{"compound": "RbTl2Tb3S6", "space_group": "C2/m, #12", "method": "DFT-HSE06", "highest spin moment of any atom [Bohr magnetons]": 5.900}
{"compound": "MnC6N6H8O2", "space_group": "C2/m", "method": "r2SCAN+rVV10", "highest spin moment of any atom [Bohr magnetons]": 4.377}
{"compound": "InMnI3", "system": "(110) slab, ~8 Å thick, indexed on the ordered crystal's axes, outermost I replaced by Br", "method": "DFT-r2SCAN", "highest spin moment of any atom [Bohr magnetons]": 4.400}
{"compound": "Ca4IrO6", "space_group": "R-3c, #167", "method": "DFT-r2SCAN", "highest spin moment of any atom [Bohr magnetons]": 0.604, "experiment": "ordered moment 0.42 μB (for Ir, taking the moments' arrangement from a calculation, at 4 K, by neutron diffraction, on a powder)"}
{"compound": "TlCdCrCl6", "space_group": "P312, #149", "method": "DFT-r2SCAN", "highest spin moment of any atom [Bohr magnetons]": 2.828}
{"compound": "fluorite NpO2", "method": "HSEsol", "highest spin moment of any atom [Bohr magnetons]": 2.667}
{"compound": "BaOsTeO6", "space_group": "P312, #149", "method": "rSCAN", "highest spin moment of any atom [Bohr magnetons]": 1.557}
{"compound": "SnO2", "space_group": "P1, #1", "system": "N atom occupying an O lattice site (site 6 of 8), 12.5% N-doped", "method": "WC", "remark": "doubtful: differences from other cells or methods may come from unequal k-meshes, smearings or other settings", "highest spin moment of any atom [Bohr magnetons]": 0.326}